| formula | symmetry | theory | remark | computed band gap [eV] | observed |
|---|---|---|---|---|---|
| Ga2GeTe | I-42d, No. 122 | HSE06 | - | 1.03 | - |
| GeHf3O8 | I-42m, No. 121 | HSE06 | - | 6.38 | - |
| BaMg5Bi4 | P-3m1 | r²SCAN | without spin-orbit coupling | 0.56 | - |
| double perovskite CaMoO6Sr2 | - | HSE06 | - | 3.79 | band gap 2.7 eV (powder, diffuse reflectance) |
| BiLa3O6 | Ia-3, No. 206 | r²SCAN | - | 2.82 | - |